1. rock-salt zirconium nitride: GGA-PBE electronic density of states near the Fermi level (within about 0.2 eV) 0.327 states/eV per atom, mean Fermi speed 10.33 10⁵ m/s
2. C (carbon) (space group R-3m): optB86b-vdW volume per atom 8.9 Å^3/atom [experiment: C (Fd-3m): volume 5.67 Å³/atom (283 K, diffraction)]
3. Fe₂Mn (space group Fmmm): PET-OMat-S (machine-learned potential) incompressibility 168 GPa
4. monoclinic silver carbonate: HSE06@PBE calculated largest spacing between adjacent energy levels near the Fermi level 1.826 eV, calculated gap between the highest occupied and lowest unoccupied levels 1.826 eV [experiment: band gap 2.5 eV (monoclinic)]